DFT results

Zn4S3Se (P3m1)
functional: DFT-PBE
volume: 21.0 Å^3/atom

BaAg₂TiTe₄ (Cmm2, orthorhombic), 4 GPa
functional: DFT-PBE
unit-cell parameter a: 7.835 Å
b: 10.16 Å
unit cell dimension c: 5.907 Å
theoretical density: 6.437 g/cm^3
mean NN distance: 2.737 Å
Ti-site bond length averaged over the 4 nearest neighbours: 2.582 Å

Ta₂O₅ (Cmmm, orthorhombic)
functional: DFT-PBEsol
theoretical band gap: 2.10 eV
expt.: Ta2O5 (Amm2): band gap = 4.0 eV (powder, diffuse reflectance)

Hf2V3N5 (R-3m), +1.6% biaxial strain in the (0001) plane
functional: DFT-PBEsol
out-of-plane strain normal to (0001): -1.522 %